Compound  Symmetry  System  Theory  Remark  Result  experiment
Nb3WO8  C2/m  -0.75% biaxial strain in the (001) plane  r²SCAN  -  volume per atom 11.5 Å³/atom  -
cubic ZrN  -  +1.5% biaxial strain in the (001) plane, other dimensions held  PET-MAD-S 1.6 (machine-learned potential)  -  E_strain 9.012 meV atom⁻¹; average in-plane normal stress (+ tensile, − compressive) 7.605 GPa  -
SiO2  Cmcm  -  HSE  -  computed smallest direct gap 7.234 eV  SiO2 (P42/mnm): optical gap 8.75 eV (single crystal, 290 K, optical absorption threshold)
ordered Hf0.5Ti0.5O2  C2  +2% biaxial strain in the (001) plane  optB88-vdW  -  E_strain 7.041 meV atom⁻¹; average in-plane normal stress (+ tensile, − compressive) 4.295 GPa  -
Al4PAs2Sb  P3m1  -  GGA-PBEsol  -  single-crystal elastic constant C13 35.20 GPa; single-crystal elastic constant C33 142.1 GPa; single-crystal elastic constant C44 28.69 GPa; Poisson's ratio (Hill) 0.278; Vickers hardness predicted by an empirical model 5.433 GPa; isotropic aggregate VP 5.698 km/s  -
Zr4S5SeTe2  P3m1  at 2 GPa  PBE+D3(BJ)  doubtful: a label or description may not fit the structure that was computed  Zr-site bond distance averaged over the first neighbor shell 2.572 Å  -
In3GaSe3S  P3m1  +2.4% uniaxial strain along [11-20], other dimensions held  PBE+D3(BJ)  -  E_strain 3.313 meV atom⁻¹; axial stress under uniaxial loading (tensile positive) 1.624 GPa  -
WHfO4  Cmmm  +2.4% biaxial strain in the (001) plane  LAK  -  mean density of states in a window of roughly ±0.2 eV centred on EF 0.680 states/eV per atom  -
B2 LaMg  -  -  GGA-PBE  -  bulk modulus B0 35 GPa  -
Hf3SiO8  Pmm2  -  MACE-MPA-0 (machine-learned potential)  -  formation energy from the elements -3.28 eV/atom  -
Te  P3_121  -  r²SCAN+rVV10  -  volume per atom 34.4 Å³/atom  volume 33.99 Å³/atom (diffraction)
TaWCo4  P-6m2  -  r²SCAN  -  mean density of states in a window of roughly ±0.4 eV centred on EF 1.383 states/eV per atom  -